Computed values

PBE+D3(BJ) predicts that Hf3PtS8 (P2/m) has a bulk modulus of 38 GPa.
PBE predicts that CaMgNH (I-4m2) has a volume of 13.5 Å³ per atom.
PBE gives La3Ni13C2 (P6/mmm) a largest spin moment on one atom of 0.000 μB.
PBEsol predicts that Ga2LuAlO6 (R3) has a volume of 10.1 Å³ per atom.
PBEsol gives ordered Hg0.5Zn0.5S (Cm) (+1.5% biaxial strain in the (010) plane, other dimensions held) an energy relative to the unstrained cell of 4.375 meV/atom and a mean in-plane stress, positive in tension of 2.190 GPa.
PBE predicts that Pb2SSe (R-3m) (started as Cm) has a volume of 28.4 Å³ per atom.
PET-MAD-S 1.6 (machine-learned potential) predicts that Ge2SeTe (P4/mmm) (at 1 GPa) has a lowest optical phonon at the zone centre (negative if imaginary) of -126.1 cm⁻¹.
PBEsol predicts that ordered PbMo0.5W0.5O4 (I-4) (-2% uniaxial strain along [110]) (remark: doubtful) has a hole mass (harmonic mean over directions) of 1.310 m_e.
r2SCAN gives In4Te5O (Cm) a mean distance from the O site to its 2 nearest neighbours of 1.998 Å.
r2SCAN predicts that Re2AgGa (P4/mmm) has a density of states within about 0.2 eV of the Fermi level of 0.848 states/eV per atom and a mean Fermi velocity of 4.536 10⁵ m/s.
PET-OMat-S (machine-learned potential) predicts that MgNd (P4/mmm) (+2% biaxial strain in the (001) plane, other dimensions held) has an energy relative to the unstrained cell of 5.564 meV/atom and a mean in-plane stress, positive in tension of 1.464 GPa.
GW (G₀W₀@LDA) gives galena (PbS) a calculated band gap of 0.68 eV. As measured, it has a band gap of 0.42 eV (300 K).
PBE+U gives RbV3O8 (P2_1/m) an energy of formation of -2.37 eV per atom.
RPBE+U+SOC gives coloradoite (HgTe) a volume of 38.4 Å³ per atom. Measurements on HgTe (F-43m) find a volume of 33.70 Å³/atom (diffraction).
MACE-MPA-0 (machine-learned potential) predicts that ordered ScIn0.5Ga0.5O3 (R3) (-2.4% uniaxial strain along [11-20]) has an energy relative to the unstrained cell of 4.158 meV/atom and a uniaxial stress, positive in tension of -4.607 GPa.
PBEsol+D3(BJ) gives a two-dimensional structure of Sb2SSeI2 (+1.5% biaxial strain in its plane) an ionization potential of 5.85 eV.